niningerite (MgS) | revPBE | high-frequency dielectric constant ε∞: 5.33 [experiment: electronic permittivity = 5.1 (rock salt)]
B1 RbCl | HSEsol | high-frequency dielectric constant ε∞: 2.27 [experiment: electronic permittivity = 2.19 (rock-salt, square of optical refractive index)]
BaY2ZnO5 [Pnma] | B3LYP | high-frequency dielectric constant ε∞: 3.93
chalcopyrite CuGaS2 [I-42d] | PBE0 | high-frequency dielectric constant ε∞: 6.26 [experiment: electronic permittivity = 6.15 (298 K)]
wurtzite CdS [P63mc] | DFT (PBE) | high-frequency dielectric constant ε∞: 6.09 [experiment: electronic permittivity = 5.24]
zinc blende SiC | PBE+D3 | high-frequency dielectric constant ε∞: 6.94 [experiment: electronic permittivity = 6.52]
trirutile MgTa2O6 | BLYP | high-frequency dielectric constant ε∞: 5.04
Ca3Ga3TaSi2O14 [P321] | r2SCAN+D3 | high-frequency dielectric constant ε∞: 3.28
zinc blende BP [F-43m] | PBE0 | high-frequency dielectric constant ε∞: 8.26 [experiment: electronic permittivity = 8.6 (zincblende)]
ZrSe3 [P21/m] | DFT (PBE) | high-frequency dielectric constant ε∞: 9.38
zinc blende CuI | r2SCANh | high-frequency dielectric constant ε∞: 5.17 [experiment: electronic permittivity = 5.5 (zincblende)]
Sr2YTaO6 [P21/c] | RPBE | high-frequency dielectric constant ε∞: 4.31
Sr2CuO2Br2 [I4/mmm] | PBE0 | high-frequency dielectric constant ε∞: 3.60
BiTeI [P3m1] | r2SCAN0 | high-frequency dielectric constant ε∞: 8.81 [experiment: electronic permittivity = 19 (in the basal plane)]
CdSb [Pbca], on the r2SCAN+rVV10 structure | r2SCAN+rVV10 with independent particles and HSE06's gap | high-frequency dielectric constant ε∞: 18.8
Bi12GeO20 [I23] | r2SCAN+D3 | high-frequency dielectric constant ε∞: 5.75
zinc blende BAs | HSE06 hybrid DFT | high-frequency dielectric constant ε∞: 8.91
rock salt NaI | r2SCAN meta-GGA | high-frequency dielectric constant ε∞: 3.16 [experiment: electronic permittivity = 2.91 (NaCl structure, square of refractive index)]
zinc-blende GaP [F-43m] | DFT (PBEsol) | high-frequency dielectric constant ε∞: 10.6 [experiment: electronic permittivity = 9.11 (zincblende, 300 K, derived from refractive index data)]
perovskite KZnF3 | PBE+D3 | high-frequency dielectric constant ε∞: 2.38 [experiment: electronic permittivity = 2.17 (single crystal, infrared reflectivity at room temperature)]
orthoferrite YbFeO3 [Pnma] | HSEsol | high-frequency dielectric constant ε∞: 5.13
wolframite-type NiWO4, on the r2SCAN+D3 structure | HSE06 hybrid DFT (remark: on the structure from r²SCAN+D3) | high-frequency dielectric constant ε∞: 5.00
rutile MgF2, on the r2SCAN+rVV10 structure | r2SCAN meta-GGA | high-frequency dielectric constant ε∞: 1.95 [experiment: electronic permittivity = 1.91 (rutile)]
KI [Fm-3m] | revPBE | high-frequency dielectric constant ε∞: 2.62 [experiment: electronic permittivity = 2.63 (rocksalt, long-wavelength electronic)]